DFT results

At the DFT-r2SCAN level, Cd2HgZnSe3S [Pmm2] (-2.4% biaxial strain in the (001) plane) shows a volume of 25.9 Å³/atom.

According to PBE0, monoclinic Zn4Se2STe [Pm, No. 6] has a volume of 23.7 Å³/atom.

At the PET-OMAD-S (machine-learned potential) level, orthorhombic W3Ta2Nb [Cmm2, No. 35] shows a volume of 16.6 Å³/atom.

At the PET-MAD-S 1.6 (machine-learned potential) level, tetragonal Tl3CuP2Te2 [P-4m2, No. 115] shows a volume of 29.6 Å³/atom.

At the DFT-PBEsol level, Sc4Sb3As [Pm-3m] shows a volume of 23.4 Å³/atom.

At the PBEsol+D3(BJ) level, ringwoodite (Mg2SiO4) (+1.5% uniaxial strain along [111]) shows a volume of 9.4 Å³/atom. As measured, unstrained Mg2SiO4 (Fd-3m) has a volume of 9.36 Å³/atom (diffraction).

According to PET-OMat-S (machine-learned potential), Ru5Ni [P-6m2] (+2.4% uniaxial strain along [1-100]) has a volume of 13.5 Å³/atom.

According to DFT (LDA), diamond-cubic Ge has a volume of 22.3 Å³/atom. As measured, it has a volume of 22.63 Å³/atom (diffraction).

According to DFT-r2SCAN, trigonal Sn2AgCu2 [P-3m1, No. 164] has a volume of 18.7 Å³/atom.

At the DFT (LDA) level, TaNbRh4Al6 [I4/mmm] shows a volume of 14.0 Å³/atom.

At the SevenNet-l3i5 (machine-learned potential) level, hexagonal PtZr6Sb2 [P-62m, No. 189] (+1.2% biaxial strain in the (11-20) plane) shows a volume of 22.5 Å³/atom.

At the rev-vdW-DF2 level, rhombohedral ZrTeHBr [R3m, No. 160] shows a volume of 21.0 Å³/atom.

At the rVV10 level, trigonal Sn2ZrS3Se3 [P3m1, No. 156] (+0.5% biaxial strain in the (0001) plane) shows a volume of 25.4 Å³/atom.

According to DFT-PBEsol, AgCuZnSiTe4 [I-4] has a volume of 27.4 Å³/atom.

At the DFT-r2SCAN level, orthorhombic PbGe2S2Se [Cmc21, No. 36] shows a volume of 26.7 Å³/atom.

According to DFT-HSE06, tetragonal SnGaInCdAs4 [I-4, No. 82] has a volume of 26.9 Å³/atom.

At the SevenNet-l3i5 (machine-learned potential) level, tetragonal CoMoNb2 [P4/mmm, No. 123] (+3.6% uniaxial strain along [001]) shows a volume of 16.1 Å³/atom.

According to HISS+SOC, monoclinic ordered Sn0.25Si0.75 [Cm, No. 8] has a volume of 23.1 Å³/atom.

At the DFT-r2SCAN level, Cs2AgCl7 [I4/mmm] shows a volume of 31.2 Å³/atom.

At the DFT-PBEsol level, hexagonal Hf2SiN [P63/mmc, No. 194] shows a volume of 14.5 Å³/atom.

At the DFT-HSE06 level, Cu6SnWSe4S4 [Imm2] shows a volume of 21.6 Å³/atom.

At the DFT-PBEsol level, orthorhombic FeNa2Br4 [Cmmm, No. 65] shows a volume of 27.7 Å³/atom.

At the DFT-PBEsol level, Ag4CaSb2 [R-3m] shows a volume of 21.3 Å³/atom.

At the DFT-PBEsol level, wurtzite BeO [P63mc] (+1% uniaxial strain along [11-20]) shows a volume of 6.9 Å³/atom. Experiment gives unstrained BeO (P63mc) a volume of 6.90 Å³/atom (diffraction).

At the DFT-r2SCAN level, ZnSiAs2 [Pna21] shows a volume of 21.5 Å³/atom.

According to PET-OMAD-S (machine-learned potential), tetragonal IrRuSrAs2 [I-4m2, No. 119] has a volume of 19.6 Å³/atom.

At the mBEEF level, orthorhombic ZnMg3Na2K2P4 [Fmm2, No. 42] shows a volume of 22.6 Å³/atom.

At the SevenNet-l3i5 (machine-learned potential) level, Ba4SbTe2Br [I4/mmm] shows a volume of 43.3 Å³/atom.

According to MACE-MPA-0+D3(BJ) (machine-learned potential), monoclinic BiSb3S4Te2 [Cm, No. 8] has a volume of 26.6 Å³/atom.

At the r2SCAN+rVV10 level, tetragonal SnCuNi2 [I4/mmm, No. 139] shows a volume of 12.8 Å³/atom. Experimentally, SnCuNi2 (Fm-3m) has a volume of 13.05 Å³/atom (diffraction).

According to PET-MAD-S 1.6 (machine-learned potential), tetragonal Ag2Pb2SeTeF2 [P4mm, No. 99] has a volume of 21.6 Å³/atom.

At the DFT-PBEsol level, tetragonal SrPt2GeAl [I-4m2, No. 119] shows a volume of 19.6 Å³/atom.